Q: What does PBE+D3 give for wurtzite AlN (10-10) (t_film = 8.1 Å)?
A: The ionization energy is 5.61 eV.
Experiment gives AlN (P63mc) an ionisation energy of 9.5 eV (air-exposed epitaxial film, unchanged after sputter and anneal, synchrotron ARUPS).

Q: What does PBEsol give for Al2InGa3N6 (space group P31m)?
A: The mean electronic relative permittivity is 5.725, the long-wavelength refractive index (mean over directions) is 2.393 and the birefringence (extraordinary less ordinary index) is 0.029.

Q: What does SevenNet-0 (machine-learned potential) give for ScInGa2O6 (space group R3)?
A: The volume is 11.3 Å³ per atom.

Task: estimate the rev-vdW-DF2 result for a sheet of SnPtSSe3 (space group C2/m) (1 layer).
Answer: mean distance to the nearest neighbour 2.509 Å, height between the outermost atoms 3.094 Å, lattice constant a 3.736 Å and lattice constant b 6.454 Å

Q: What does r2SCAN+D3(BJ) give for a neutral Ga vacancy defect (VGa) (site 2 of 4) in Ga4Te3Se (space group P3m1) (simulation box of 32 atoms) (remark: doubtful)?
A: The net spin moment of the cell is 0.334 μB and the largest spin moment on one atom is 0.043 μB.

Q: What does PBEsol give for the (11-20) surface of LaCu2 (space group P6/mmm) (4.3 Å film)?
A: The mean distance to the nearest neighbour is 2.589 Å, the distance between the film's outermost nuclei is 2.108 Å and the shortest distance between two atoms is 2.420 Å.

Task: estimate the PBEsol result for PdNiSi2 (001) (space group P2_1/m) (t_film = 11.7 Å).
Answer: surface energy 1.93 J/m²

Q: What does PBE+U give for CaZnC2O6 (space group R-3)?
A: The mean electronic relative permittivity is 3.026, the long-wavelength refractive index (mean over directions) is 1.740 and the birefringence (extraordinary less ordinary index) is -0.219.
Experimentally, it has a refractive index of 1.75 (minrecordite, at 589 nm, in the basal plane).

Task: estimate the r2SCAN result for a Fe dopant on a Ti site (FeTi) in HfZr2TiO8 (space group I-4) (site fraction 1/4).
Answer: lattice constant a 5.019 Å, lattice constant c 10.44 Å, mean distance from the doped site to its 4 nearest neighbours 1.775 Å and change in volume per atom -0.291 %

Task: estimate the LDA result for SnGeSeTe (space group Pm) (remark: doubtful: the gap is so narrow that the bands may be inverted).
Answer: electron effective mass 0.22 electron masses

Task: estimate the PBE result for the (100) surface of ZrMoTe8 (space group P422) (19.7 Å film).
Answer: work function 4.85 eV

Task: estimate the PET-OMat-S+D3(BJ) (machine-learned potential) result for a sheet of Sn3S5Se (space group R3) (3 layers).
Answer: cleavage energy 0.34 J/m²

Q: What does PBEsol give for a Hf dopant on a Nb site (HfNb) in NbPt2Si3 (space group Pmc2_1) (site fraction 1/4)?
A: The substitution energy is 0.25 eV.

Task: estimate the r2SCAN result for a Bi dopant on a Nb site (BiNb) (3-fold site) in Ta2NbN3 (space group P3) (site fraction 1/6).
Answer: density of states within about 0.4 eV of the Fermi level 0.127 states/eV per atom

Q: What does PBEsol give for a thin film exposing the (100) face of RuCo2 (thickness ≈ 9 Å, indexed as {10-12} in the underlying hexagonal cell, Al substituted for the outermost Co)?
A: The mean distance to the nearest neighbour is 2.435 Å, the height between the outermost atoms is 7.708 Å and the distance from a replaced site to the nearest atom of the rest of the film is 2.402 Å.

Q: What does MACE-MPA-0 (machine-learned potential) give for orthorhombic TiNiSi (space group Pnma)?
A: The volume is 13.3 Å³ per atom.
Experimentally, it has a volume of 13.19 Å³/atom (diffraction).